DFT results

1. CsCl-type LiAg (Pm-3m), (110) surface, 9.0 Å film: PET-MAD-S 1.6 (machine-learned potential) surface energy 0.64 J/m²
2. (001)-oriented tetragonal Au2Mn surface (I4/mmm), 13.0 Å thick film: DFT (LDA) work function 4.85 eV
3. orthorhombic AlAs2Ga2Sb (Imm2): DFT-PBEsol lattice constant a 4.122 Å, lattice constant b 4.122 Å, lattice constant c 17.43 Å
4. orthorhombic Cd3S2Se (Imm2): DFT-r2SCAN volume 26.6 Å³ per atom
5. trigonal C2Na2Pd (P-3m1), substitutional boron impurity at the carbon site (B_C), 1-in-12 replacement: DFT-r2SCAN (remark: doubtful) net spin moment of the cell 0.999 μB, largest spin moment on one atom 0.270 μB
6. lonsdaleite (C) (P63/mmc), (10-11) surface, 8.7 Å film, hydrogen-capped: PBEsol+D3 (remark: doubtful: it includes the strain energy of another functional's geometry) surface energy relative to the bulk and H2 molecules -0.876 J/m²
7. BP, substitutional sulfur impurity at the phosphorus site (S_P) in a sheet, 1-in-16 replacement: DFT-r2SCAN (remark: doubtful) net spin moment of the cell 1 μB
8. α-CsI3Sn (Pm-3m): DFT-PBEsol volume 46.7 Å³ per atom; vs lab value: CsI3Sn (Pnma): volume 43.59 Å³/atom (300 K, diffraction)
9. (11-20)-oriented AlB2-type B2V surface, 7.5 Å thick film: DFT (LDA) density of states within about 0.2 eV of the Fermi level 0.362 states/eV per atom
10. rhombohedral IrO3Ti (R3c): LAK (remark: doubtful: it includes the strain energy of another functional's geometry) formation energy -1.93 eV per atom
11. Pd2Rh, (0001)-oriented slab, approximately 14 Å thick, {111} in cubic notation, with platinum replacing the outermost palladium: DFT-PBE work function 5.57 eV
12. Li2N2S3O3 (C2): DFT-PBE (remark: doubtful) hole mass (harmonic mean over directions) 1.602 m_e